Calculated properties

RbBS₂ (space group R3̄c) by DFT (r2SCAN) → energy of formation -1.02 eV/atom
MnCrO4 (space group Cmcm) by DFT (r2SCAN) → net moment 0.00 μB/atom; vs experiment: Mn0.5Cr0.5O2 (alloy, orthorhombically distorted rutile, CaCl2 type, Pnnm): saturation moment per atom = 0.107 μB
LiFe3O5 (space group Cc) by DFT-PBE → largest atomic moment 3.18 μB, magnetisation 0.00 T, lead of parallel spins over the best other order -681 meV per magnetic atom
ZrSe₂S (space group Pnma) by hybrid DFT (HSE06) → calculated band gap 1.45 eV
CaNi2Si3 (space group I-4m2) by DFT (r2SCAN) → energy of formation -0.50 eV/atom
ZnSc₂Se₄ (space group Fd3̄m) by HSE06+D3 → calculated band gap 0.93 eV; vs experiment: band gap = 1.35 eV (powder, diffuse reflectance)
AgBiO₂ (space group C2/m) by DFT (r2SCAN) → net moment 0.00 μB/atom
AgInP₂Se₆ (space group P3̄1c), gap: G0W0, wavelength: 475, thickness: 500 by G0W0 from r2SCAN → calculated band gap by G0W0 to which the spectrum is moved 1.56 eV
Rb2SnAs2 (space group Ibam) by hybrid DFT (HSE06) → calculated band gap 1.48 eV
EuZr(BO3)2 (space group R-3c) by r2SCAN+U, with Eu²⁺ and U = 5 eV → band gap with the 4f electrons by r2SCAN+U 2.86 eV
Rb₄AuF₅ (space group R3̄m) by DFT (r2SCAN) → volume 23.2 Å³/atom
Au₂HfAl (space group Fm3̄m) by DFT (r2SCAN) → shear modulus 23 GPa, Young's modulus 66 GPa
ScCo₂B₂ (space group I4/mmm) by DFT (r2SCAN) → net moment 0.00 μB/atom
WFe₄NiAl₄ (space group Pmmn) by DFT (r2SCAN) → energy of formation -0.25 eV/atom
LaLuCo₄B₄ (space group P4/mmm) by DFT (r2SCAN) → volume 12.1 Å³/atom
half-Heusler ZrPtSn by r2SCAN+rVV10 → volume 21.4 Å³/atom
RuP3 (space group P-1) by r2SCAN+rVV10 → energy of formation -0.52 eV/atom
Li3Ni2O5 (space group C2) by r2SCAN+U → calculated band gap 0.59 eV
BaCu₂P₂ (space group I4/mmm) by DFT (r2SCAN) → energy of formation -0.64 eV/atom
vacancy-ordered double perovskite cesium hafnium bromide, gap: HSE06, wavelength: 589, thickness: 500 by an independent-particle absorption spectrum (r2SCAN+rVV10, shifted to HSE06's gap) → calculated height of the onset of absorption above the band gap 0.15 eV, refractive index at 589 nm 1.93, birefringence at 589 nm 0.000
KAsTeO₆ (space group P312) by r2SCANh → energy of formation -1.40 eV/atom
NaAgMoO₄ (space group Imma) by DFT (r2SCAN) → bulk modulus 68 GPa
LiAsSe₂ (space group Cc) by DFT (r2SCAN) → energy of formation -0.64 eV/atom
IrVO4 (space group P21212) by DFT (r2SCAN) → energy of formation -1.74 eV/atom